DFT results

According to GGA-PBE, neutral v_Te (site 1 of 4) in TiMo₃S₄Te₄ [P3m1, No. 156] (36-atom supercell) has a density of electronic states g(E) within roughly 0.4 eV on either side of the Fermi level of 0.305 states/eV per atom.

At the rev-vdW-DF2 level, rock-salt BaO (001) [Fm3̄m, No. 225] (14.0-Å-thick slab) (remark: doubtful: it includes the strain energy of another functional's geometry) shows a surface formation energy of 0.48 J/m².

At the LDA level, Zn substituting for Pt (10-fold site) in IrPtGeSi [Pm] (under -1.5% of biaxial strain in the (001) plane (on the ordered crystal's own axes), 12.5% Zn) shows a density of electronic states g(E) within roughly 0.4 eV on either side of the Fermi level of 0.229 states/eV per atom.

According to GGA-PBE, V substituting for Ge (5-fold site) in GeO2 [C2/m] (1 in 12) has a total spin moment per cell of 0.986 Bohr magnetons.

According to GGA-PBE, Zr_Nb in ordered Ta₀.₅Nb₀.₅N [P6̄m2, No. 187] (on 1 of 9 sublattice sites) has a cell length a of 2.965 Å, a lattice constant c of 5.787 Å, a ⟨d_NN⟩ (dopant site, 6-fold coordination) of 2.282 Å and a per-atom volume change ΔV/V_0 of 0.674 %.

At the GGA-PBEsol level, RuAl₂ (101̄0) [P3̄m1, No. 164] (9.9-Å-thick slab) shows a density of electronic states g(E) within roughly 0.2 eV on either side of the Fermi level of 0.609 states/eV per atom.

According to PET-OMat-S (machine-learned potential), a neutral Ag vacancy in CsAgF3 [I4/mcm] (30-atom cell, from the pure elements) has a formation energy E_f of 1.46 eV.

At the r²SCAN level, FeB-type TiSi (010) (5.5-Å-thick slab) shows a density of electronic states g(E) within roughly 0.2 eV on either side of the Fermi level of 0.481 states/eV per atom.

According to PET-MAD-S 1.6 (machine-learned potential), NbSiC₂ [P6₃mc, No. 186] has a G_VRH of 97.51 GPa, an isotropic Young's modulus in the Voigt–Reuss–Hill (VRH) scheme of 251.7 GPa, a C11 of 356.5 GPa, a C12 of 84.79 GPa, a C13 of 128.5 GPa and a C33 of 419.4 GPa.

According to SevenNet-0 (machine-learned potential), Mg3Hg2S2Te3 [Cm] has a formation energy from the elements of -0.67 eV atom⁻¹.

According to r²SCAN, a film with its surfaces parallel to the (101̄0) planes of TaMoN₂ (roughly 8 Å in thickness, outermost N sites occupied by As) has a work function of 4.92 eV.

Experimentally, bulk BiSeI (Pnma) has a band gap of 1.29 eV (powder, diffuse reflectance). According to HSE06@PBE, BiSeI (010) [Pnma, No. 62] (4.2-Å-thick slab) has a theoretical band gap E_g of 2.85 eV.